Calculated properties

Crystal	Space group	expt.	Functional	Remark	Volume [Å³ per atom]
InGaO3	R-3	InGaO3 (P63/mmc): volume = 11.42 Å³/atom (diffraction)	PBEsol	-	11.2
CdI2-type FeBr2	P-3m1	volume = 25.63 Å³/atom (293 K, diffraction)	r²SCAN+rVV10	-	24.6
SbAsP2	P1	-	PET-MAD-S 1.6+D3(BJ) (machine-learned potential)	doubtful: it relaxed to a cell whose proportions differ from the given one's by over 8%	23.2
Ag	R-3m	Ag (Fm-3m): volume = 16.87 Å³/atom (diffraction)	EAM (force field)	-	17.2
zinc-blende GaN	F-43m	GaN (P63mc): volume = 11.52 Å³/atom (diffraction)	PBE+D3	-	12.0
ordered Sc0.5Al0.5N	R-3m	-	PBEsol	-	9.7
AlInScY2N5	Imm2	-	PBEsol	-	12.3
Rb5Ca2As3	I4/mmm	-	r2SCAN	-	36.2
Ga2AlAs3	P3m1	-	r2SCAN	-	22.8
WSSe	R3m	-	CHGNet 0.3.0+D3(BJ) (machine-learned potential)	-	18.5
Al5BP6	P31m	-	PBE	-	19.1
AsSbSTe2	C2/m	-	PBE+D3(BJ)	-	26.9